Simulation summary

At the PBEsol level, Cd$_4$S$_2$SeTe (I$\bar{4}$2m) shows an elastic stiffness c13 of 46.76 GPa, an elastic stiffness c33 of 64.40 GPa, an elastic stiffness c44 of 21.87 GPa, a polycrystalline Poisson's ratio ν (Hill average) of 0.365, a speed of sound (longitudinal, polycrystalline) of 3.700 km/s and a transverse acoustic velocity v$_T$ in polycrystalline form of 1.704 km/s. At the r²SCAN level, Ti$_4$W (R$\bar{3}$m) shows a mean density of states in a window of roughly ±0.2 eV centred on E$_F$ of 1.175 states/eV per atom. According to PBEsol, Rb$_3$K$_3$OTe$_2$ (Fmm2) has a speed of sound (longitudinal, polycrystalline) of 2.714 km/s, a transverse acoustic velocity v$_T$ in polycrystalline form of 1.606 km/s and a Debye temperature (elastic) of 162.4 K. According to HSE06, W2N (Pmmn) has a mean density of states in a window of roughly ±0.4 eV centred on E$_F$ of 0.268 states/eV per atom and a maximum phonon frequency at Γ (simulation cell) of 609.1 cm-1. According to LAK, L12 Pt$_3$Ag has an average Fermi velocity of 4.079 10⁵ m/s. At the r²SCAN level, ZrSe (P63/mmc) shows a mean density of states in a window of roughly ±0.4 eV centred on E$_F$ of 0.379 states/eV per atom, a free-carrier plasma energy averaged over all directions of 3.304 eV, an ab-plane unscreened plasma frequency of 3.260 eV, a Drude plasma energy ħω_p along the c axis of 3.388 eV, a direction-averaged resistivity scaling figure of merit (ρ$_{0λ}$) of 24.95 10⁻¹⁶ Ω m² and an in-plane ρ$_0$ × λ (⊥ c) of 25.87 10⁻¹⁶ Ω m². At the r²SCAN level, Mg$_3$HgSe$_4$ (P$\bar{4}$3m) shows a lowest optical phonon frequency at Γ (imaginary shown as negative) of 40.87 cm-1, a directionally averaged lattice thermal conductivity κ$_L$ at 300 K of 3.545 W/m-K and an average κ$_L$ at 300 K (isotopically pure) of 3.653 W/m-K. According to BEEF-vdW, HgZn$_2$SeTe$_2$ (Imm2) (+0.5% axial strain in the [010] direction) has a V/N of 30.7 Å³/atom. According to HSE06, Zn2CdGe3As6 (C2) has a V/N of 23.6 Å³/atom. According to HSE06+D3(BJ), WHf2S5Te (P3m1) has an E$_{form}$ of -1.18 eV atom⁻¹. At the PBEsol level, Si5Ge3 (P1) shows a mean density of states in a window of roughly ±0.4 eV centred on E$_F$ of 0.190 states/eV per atom, a maximum phonon frequency at Γ (simulation cell) of 431.7 cm-1 and a mixing enthalpy (reference states: Si and Ge, both in space group Ia$\bar{3}$) of 15.93 meV per atom. According to optB86b-vdW, BiSeI (P63mc) has a V/N of 34.5 Å³/atom. Experimentally, BiSeI (Pnma) has a volume of 32.34 Å³/atom (293 K, diffraction). At the PBEsol level, Ga$_4$BAs$_5$ (R3m) shows an E$_{form}$ of -0.14 eV atom⁻¹. According to PBEsol, ZnSiN$_2$ (R$\bar{3}$m) (+2.4% axial strain in the [0001] direction) has a lowest optical phonon frequency at Γ (imaginary shown as negative) of 57.83 cm-1, a directionally averaged lattice thermal conductivity κ$_L$ at 300 K of 9.969 W/m-K, an in-plane (⊥ c) lattice thermal conductivity at 300 K of 13.36 W/m-K and an average κ$_L$ at 300 K (isotopically pure) of 10.11 W/m-K. At the OFR2 level, In3Au4Sn (Im-3m) (remark: doubtful: it includes the strain energy of another functional's geometry) shows an E$_{form}$ of -0.06 eV atom⁻¹. At the PBEsol level, ZnAl$_2$Se$_2$S$_2$ (P2) (remark: doubtful) shows a direction-averaged hole mass m$_h$ (harmonic mean) of 0.537 m0. According to PBEsol+D3(BJ), CaAl$_2$S$_4$ (R$\bar{3}$m) (shear strain of +3% between the [1$\bar{1}$00] and [0001] directions) has a strain energy of 0.848 meV per atom and a shear stress τ of 0.425 GPa. According to PBEsol, BAl4As4Sb (I-4m2) has a Debye temperature (elastic) of 372.6 K. According to r2SCAN+rVV10, Cu$_2$HgSnSTe$_2$Se (Cm) has a mean density of states in a window of roughly ±0.2 eV centred on E$_F$ of 0.076 states/eV per atom. According to GLLB-SC, Zn3AsClI2 (Pm) has an average electron effective mass of 0.21 m0. At the PBEsol level, alpha-PbO2-type GeO$_2$ (Pbcn) (-1.5% (001) biaxial strain) shows a static k value of 13.4. As measured, unstrained GeO2 (phase not stated) has a static permittivity of 7.44 (in the basal plane, 298 K, infrared). At the PBEsol0 level, ZrTiS$_4$ (P$\bar{3}$m1) shows a calculated electronic band gap of 1.63 eV. According to PBEsol+DMFT, Ti$_3$Bi (Pm$\bar{3}$n) has a maximum long-time d-shell magnetic moment in the paramagnetic phase of 0.373 μB, a largest instantaneous d-shell magnetic moment of 1.718 μB and a ratio of the quasiparticle effective mass to the band mass of 1.346. At the AM05 level, MgVO$_3$ (Cmcm) (-2% axial strain in the [001] direction) shows a total magnetic moment per atom of 0.20 Bohr magnetons per atom. According to SevenNet-l3i5 (machine-learned potential), Li2BaSrSb2 (P-4m2) has a lowest optical phonon frequency at Γ (imaginary shown as negative) of 29.96 cm-1. According to BEEF-vdW, Ni$_2$AuCd (P4/mmm) (uniaxially strained by +1% along [100], zero transverse strain) (remark: without LO-TO splitting) has a top zone-centre optical mode of 201 cm-1. At the r²SCAN level, BaTaRuAs2 (I-4m2) shows a c-axis resistivity scaling figure of merit (ρ$_{0λ}$) of 95.27 10⁻¹⁶ Ω m². At the PET-MAD-S 1.6 (machine-learned potential) level, Cu$_2$ZnI$_4$ (I$\bar{4}$2m) shows a V/N of 31.0 Å³/atom. At the r2SCAN+SOC level, MgTiAg4 (Cmmm) shows a V/N of 17.1 Å³/atom. According to TM, Ca$_2$VO$_4$ (I4/mmm) has an E$_{form}$ of -2.90 eV atom⁻¹. At the MACE-MPA-0 (machine-learned potential) level, Ti$_2$AlSi (P4/mmm) shows a compression modulus of 139 GPa. At the HSE06 level, AgGaSe2 (I-42d) (on the lattice of AgGaS2) shows a calculated electronic band gap of 1.86 eV. In experiments on unstrained AgGaSe2 (I-42d), the band gap is 1.83 eV.